Computed values

Ba3ThSe7 [Imm2], on the r2SCAN+rVV10 structure / G0W0 from r2SCAN, plus r2SCAN's shift by spin-orbit coupling / calculated energy gap: 2.24 eV
KBO2 [R-3c] / optB86b-vdW / calculated minimum direct energy gap: 4.33 eV
Cs2SO4 [Pnma] / r2SCANh / calculated energy gap: 6.92 eV
åkermanite (MgCa<sub>2</sub>Si<sub>2</sub>O<sub>7</sub>), r2SCAN-D4 optimized structure / r2SCAN / optical permittivity ε<sub>opt</sub>: 2.76
aluminum arsenide (AlAs) / r2SCAN / highest Γ-point phonon frequency including LO-TO splitting: 399 cm-1 / LO(Γ) frequency: 399 cm-1; vs experiment: zone-centre LO phonon 402 cm⁻¹ (300 K)
vacancy-ordered double perovskite Cs2TeBr6 [Fm-3m] / HSEsol / calculated minimum direct energy gap: 2.87 eV
green phase CuDy2BaO5 / HSE06+D3 / E<sub>f</sub>: -2.96 eV/atom
Rh [Fm-3m] / r2SCAN0 / lattice parameter along the a axis: 3.764 angstrom; vs experiment: a = 3.804 Å (fcc)
tantalum chloride (TaCl<sub>5</sub>) [C2/m] / vdW-DF2 / lattice parameter along the a axis: 18.698 angstrom / lattice parameter b: 18.294 angstrom / cell length c: 5.968 angstrom / ∠(a, c): 90.55 degrees
RuGa2 [Fddd] / r2SCANh / E<sub>f</sub>: -0.52 eV/atom; vs experiment: formation enthalpy -123 kJ/mol (powder, high-temperature direct synthesis calorimetry)
mercury chloride (HgCl) [I4/mmm] / MACE-MPA-0 (a learned potential that was trained on PBE), at its own relaxed structure and not DFT's / E<sub>f</sub>: -0.54 eV/atom; vs experiment: formation enthalpy -265.4 kJ/mol for Hg2Cl2 (298 K)
phenacite-type WLi<sub>2</sub>O<sub>4</sub> / PBE / V/N: 14.1 Å³ per atom; vs experiment: volume 13.61 Å³/atom (diffraction)